{"formula": "ZrMoP2", "sg": "Imm2", "xc": "PET-OMAD-S (machine-learned potential)", "volume [Å³/atom]": 16}
{"formula": "ordered TiS0.5Se0.75Te0.75", "sg": "P3m1", "xc": "PBE+D3(BJ)", "density of states within about 0.4 eV of the Fermi level [states/eV per atom]": 0.646, "shear modulus (Hill average) [GPa]": 10.51, "Young's modulus (Hill average) [GPa]": 28.85, "elastic constant C11 [GPa]": 72.24, "elastic constant C12 [GPa]": 49.95, "elastic constant C13 [GPa]": 18.93}
{"formula": "CaSi2", "sg": "I41/amd", "xc": "vdW-DF-cx", "density of states within about 0.2 eV of the Fermi level [states/eV per atom]": 0.267}
{"formula": "NaAuRe2O8", "sg": "I-4", "case": "4.5 GPa", "xc": "DFT (PBEsol)", "remark": "doubtful", "hole mass (harmonic mean over directions) [m_e]": 3.824}
{"formula": "pyrophanite (MnTiO3)", "sg": "R-3", "xc": "PBE+U", "largest spin moment on one atom [μB]": 4.580, "measured": "ordered moment = 4.529 μB (for Mn, 5 K, neutron powder diffraction)"}
{"formula": "LuH2", "sg": "Fm-3m", "case": "constrained to the LaH2 lattice", "xc": "DFT-LDA", "bulk modulus [GPa]": 14}
{"formula": "FeSnVO6", "sg": "P4_2nm", "xc": "PBE+U", "magnetic moment [μB/atom]": 0.0}
{"formula": "AlH3", "sg": "Pnnm", "case": "-3% (010) biaxial strain", "xc": "DFT (PBE)", "calculated band gap [eV]": 3.3, "measured": "unstrained AlH3 (R-3c): optical gap = 3.72 eV (powder, UV-vis diffuse reflectance absorption edge)"}
{"formula": "ScYO3", "sg": "Cm", "xc": "MACE-MPA-0 (machine-learned potential)", "volume [Å³/atom]": 14}
{"formula": "WTi", "sg": "P21/m", "xc": "DFT (PBEsol)", "density [g/cm³]": 12.23, "mean distance to the nearest neighbour [Å]": 2.695, "lattice constant a [Å]": 2.745, "lattice constant b [Å]": 4.463, "lattice constant c [Å]": 5.227, "β of the conventional cell [°]": 100.7}
{"formula": "cubic GaAs", "xc": "r2SCAN meta-GGA", "shear modulus (Hill average) [GPa]": 47.65, "Young's modulus (Hill average) [GPa]": 117.3, "elastic constant C11 [GPa]": 117.9, "elastic constant C12 [GPa]": 49.83, "elastic constant C44 [GPa]": 59.67, "measured": "shear modulus = 47 GPa (polycrystal, 298 K), Young's modulus = 117 GPa, C11 = 119 GPa (300 K), C12 = 53.8 GPa (zinc blende, 300 K), C44 = 59.4 GPa (zinc blende)"}
{"formula": "ZnCu2", "sg": "I4/mmm", "case": "+2% (001) biaxial strain", "xc": "revPBE", "density of states within about 0.2 eV of the Fermi level [states/eV per atom]": 0.306, "mean Fermi velocity [10⁵ m/s]": 11.38, "mean in-plane stress, positive in tension [GPa]": 0.206}
{"formula": "AuCuSb2", "sg": "P-3m1", "xc": "PET-OMat-S (machine-learned potential)", "volume [Å³/atom]": 22}
{"formula": "PtCu2Al3", "sg": "P4/mmm", "case": "+3.38% shear, axes [001] and [100]", "xc": "r2SCAN meta-GGA", "mean distance to the nearest neighbour [Å]": 2.568, "shortest distance from Pt to its first shell of neighbours [Å]": 2.604, "longest distance from Pt to its first shell of neighbours [Å]": 3.102}
{"formula": "δ-NbNi3", "case": "+2.4% biaxial strain parallel to (010), zero out-of-plane strain", "xc": "LDA (VWN)", "density of states within about 0.2 eV of the Fermi level [states/eV per atom]": 0.673}
{"formula": "GeSiCSn", "sg": "Pmm2", "xc": "optB88-vdW", "density of states within about 0.2 eV of the Fermi level [states/eV per atom]": 0.329, "mean Fermi velocity [10⁵ m/s]": 7.457}